First-principles data

NiO (nickel monoxide) (Fm-3m, #225); DFT-r2SCAN (remark: doubtful); calculated bandgap: 0.00 eV [experiment: band gap 4.3 eV (rocksalt (cubic))]
CoNi5Cu2Al8 (Cmmm, #65); SCAN; calculated bandgap: 0.00 eV
ordered MoSe0.5Te1.5 (P3m1, #156), -1% [0001] uniaxial strain; optB88-vdW; calculated bandgap: 0.53 eV
cubic rubidium lead triiodide; DFT (LDA); calculated bandgap: 1.30 eV
ordered Mg0.75Zn0.25O (P4/mmm, #123), -3.6% strain along the [001] axis, no transverse cell relaxation; GLLB-SC; calculated bandgap: 5.08 eV
MgCu2SnTe4 (I-4, #82); DFT-PBE; calculated bandgap: 0.00 eV
ordered Zr0.25Ti0.75O2 (Cmmm, #65); B3LYP; calculated bandgap: 3.63 eV
RbCl (rubidium chloride) (Pm-3m, #221), (111) biaxial strain, ε∥ = +3%, ε⊥ = 0; AM05; calculated bandgap: 4.54 eV [experiment: unstrained RbCl (rocksalt, Fm-3m): band gap 8.2 eV (80 K, direct, Γ15(3/2)-Γ1 interband threshold, optical absorption)]
YLuO3 (P3m1, #156), +2.4% strain along the [0001] axis, no transverse cell relaxation; DFT-r2SCAN; calculated bandgap: 4.74 eV
ordered Hf0.75Ti0.25O2 (P-4m2, #115), under 16 GPa pressure; GLLB-SC; calculated bandgap: 4.28 eV
ordered Mg0.6Zn0.4O (R-3m, #166), +1.5% [0001] uniaxial strain; DFT-PBE; calculated bandgap: 2.90 eV
wurtzite Si0.5Ge0.5 (P6_3mc, #186); revPBE; calculated bandgap: 0.50 eV [experiment: Si0.5Ge0.5 (alloy, amorphous): optical gap 1.45 eV (film, hydrogenated a-Si,Ge:H, about 50 at.% Ge, glow discharge, Tauc plot)]
Hg3S2Te (C2), P1 order with 13% unlike pairs; DFT (LDA); calculated bandgap: 0.00 eV
AlGa2N3 (Imm2, #44); rev-vdW-DF2; calculated bandgap: 2.39 eV [experiment: AlGa2N3 (alloy, P63mc): band gap 4.09 eV (film, photoluminescence peak)]
hexagonal BaTiO3 (P63/mmc), +2% uniaxial strain along [1-100]; DFT-r2SCAN; calculated bandgap: 2.19 eV [experiment: unstrained BaTiO3 (perovskite, P4mm): band gap 3.3 eV (approximate)]
TaNbW2 (F-43m), at 3 GPa; DFT-PBE; calculated bandgap: 0.00 eV
Sc2AlN3 (P-3m1, #164); PBEsol0; calculated bandgap: 2.05 eV
4H-carborundum (P6_3mc, #186), -1% [0001] uniaxial strain; DFT-r2SCAN; calculated bandgap: 2.61 eV [experiment: unstrained SiC (4H, P63mc): band gap 3.26 eV (300 K)]
LaScAl2O6 (R32, #155); GW (G0W0@PBEsol); calculated bandgap: 6.20 eV
thortveitite-type indium pyrosilicate, +1.2% [100] uniaxial strain; HSE06@PBE; calculated bandgap: 4.68 eV
TaVRu2 (P4/mmm); DFT-r2SCAN; calculated bandgap: 0.00 eV
CoNiBr4, sheet; DFT (LDA); calculated bandgap: 0.00 eV
ordered Hf0.5Zr0.5S2, two-dimensional (2D) nanosheet, uniaxially strained by +1.6% along a shortest lattice vector; HSE06@PBE; calculated bandgap: 2.06 eV
NaBiH6 (R-3, #148); DFT-PBE; calculated bandgap: 0.00 eV
KF (Fm-3m); BLYP; calculated bandgap: 5.84 eV [experiment: band gap 10.7 eV (rocksalt)]
wurtzite aluminium phosphide (P6_3mc, #186); DFT-HSE06; calculated bandgap: 2.70 eV [experiment: AlP (adamantine, F-43m): band gap 2.41 eV (300 K)]
ordered Hf0.5Zr0.5SSe (Pm, #6), +0.8% [010] uniaxial strain; HSE06@PBE; calculated bandgap: 1.27 eV
Zn2GaAl3O8 (Cm); DFT-r2SCAN; calculated bandgap: 2.75 eV
ordered Mg0.4Zn0.6O (Cm, #8), -1.2% equibiaxial strain in (001); DFT-PBEsol; calculated bandgap: 1.49 eV [experiment: Mg0.4Zn0.6O (alloy, wurtzite, P63mc): optical gap 4.35 eV (film, 298 K, approximate, excitonic absorption edge, barrier layers, optical transmittance)]
Mg14CdSb (P-6m2, #187); DFT-r2SCAN; calculated bandgap: 0.00 eV
CaCdF2I2 (R-3m, #166); HSE06@PBE; calculated bandgap: 3.88 eV
BaGa2As2 (P21/c); HSE03; calculated bandgap: 1.63 eV